Calculated properties

| Crystal | Symmetry | Case | Method | Result | measured |
|---|---|---|---|---|---|
| TlIn2F7 | Imm2 | - | r2SCAN+rVV10 | shear modulus 31 GPa; Young's modulus 76 GPa | - |
| ScPd6Sn | P4/mmm | - | r2SCAN meta-GGA | net magnetic moment 0.00 μB per atom | - |
| FeNiSi4 | I41/amd, #141 | (112) facet | r2SCAN meta-GGA | adsorption energy of H by r2SCAN -0.58 eV; adsorption energy of S by r2SCAN -1.12 eV; adsorption energy of H less that of S by r2SCAN 0.53 eV | - |
| SnGe9 | P-1, #2 | - | HSE06 hybrid DFT | calculated band gap 0.48 eV | Ge0.9Sn0.1 (alloy, Fd-3m): smallest direct gap 0.53 eV (film, 59 nm, 82 K, photovoltage spectroscopy) |
| Ta3Ga2N | P4132, #213 | - | r2SCAN meta-GGA | volume 14.2 Å³ per atom | - |
| molybdenum monocarbide | I41md, #109 | (103) facet | DFT-LDA | surface energy 3.85 J/m² | - |
| zinc germanium diarsenide | Pmc21, #26 | - | r2SCAN meta-GGA | formation energy -0.20 eV per atom | ZnGeAs2 (I-42d): formation enthalpy -73.2 kJ/mol |
| zirconium monosulfide | P4/nmm, #129 | (001) facet | r2SCAN meta-GGA | work function 3.35 eV | - |
| PbLa3Sb4S12 | P1, #1 | (101) facet | r2SCAN+rVV10 | surface energy 0.50 J/m² | - |
| CuGeSiO5 | P21/c, #14 | - | r2SCAN+U+rVV10 | volume 12.4 Å³ per atom | - |
| Na2ZrCl6 | P42/mnm | - | r2SCAN+rVV10 | formation energy -2.17 eV per atom | Na2ZrCl6 (P-3m1): formation enthalpy -1835 kJ/mol, or -2.113 eV/atom (298 K) |
| Co2HfSi | Cmcm, #63 | - | r2SCAN meta-GGA | net magnetic moment 0.00 μB per atom | - |
| Li2Pd3AuH3 | P-62m, #189 | - | r2SCAN+rVV10 | net magnetic moment 0.00 μB per atom | - |
| LuIr4B4 | P42/nmc | - | r2SCAN meta-GGA | volume 11.8 Å³ per atom | - |
| Li5InO4 | Pbca, #61 | - | HSE06 hybrid DFT | formation energy -1.82 eV per atom | - |
| Na2HfGeO5 | P21/c | - | r2SCAN+rVV10 | formation energy -2.60 eV per atom | - |
| CuHgZnBeAlTe5 | C2, #5 | (051) facet | r2SCAN+rVV10 | surface energy 0.48 J/m² | - |
| CsNi3In4 | R-3m, #166 | - | r2SCAN+rVV10 | bulk modulus 35 GPa | - |
| CsNi10Ge6 | P4/mmm | - | r2SCAN meta-GGA | bulk modulus 37 GPa | - |
| Ni8Zn3Ga3Sn10 | R3m, #160 | - | r2SCAN meta-GGA | density 8.02 g/cm³; energy above competing phases 39 meV/atom; cohesive energy 3.63 eV/atom; states at Fermi level 0.34 per eV per atom | - |
| VSi4C5 | I-4, #82 | - | r2SCAN meta-GGA | volume 10.7 Å³ per atom | - |
| Na3AlO3 | C2/m, #12 | - | r2SCAN meta-GGA | formation energy -2.21 eV per atom | - |
| Rb2SrTaO3F3 | R3m | - | r2SCAN meta-GGA | density 5.24 g/cm³; energy above competing phases 48 meV/atom; cohesive energy 5.48 eV/atom | - |
| CuNiO2 | C2/m, #12 | - | r2SCAN meta-GGA | largest atomic moment 1.55 μB; magnetisation 0.00 T | - |
| Sc5Ru4Ga | Cmmm, #65 | - | r2SCAN meta-GGA | volume 16.7 Å³ per atom | - |
| lanthanum orthoarsenate | I41/a, #88 | - | HSE06 hybrid DFT | calculated band gap 6.35 eV | - |
| NiGeSe | Pca21, #29 | - | r2SCAN meta-GGA | volume 16.2 Å³ per atom | - |
| Sc3CO2 | C2/m | - | DFT (PBEsol) | density 4.37 g/cm³; energy above competing phases 16 meV/atom; states at Fermi level 0.23 per eV per atom | - |
| Y4Hf5N10 | C2/m, #12 | He interstitial defect | r2SCAN meta-GGA | binding energy of one added He atom -0.47 eV; volume that one added He atom takes up 1.1 Å³; change of the cell's net moment with one He atom added 0.00 μB | - |
| Zn2(NH2)F3 | Pmn21, #31 | - | HSE06 hybrid DFT | calculated band gap 5.13 eV | - |
| HgTe2 | P3221 | - | r2SCAN+rVV10 | formation energy -0.07 eV per atom | - |
| Be3TaN3 | P-6m2 | - | r2SCAN meta-GGA | shear modulus 214 GPa; Young's modulus 506 GPa | - |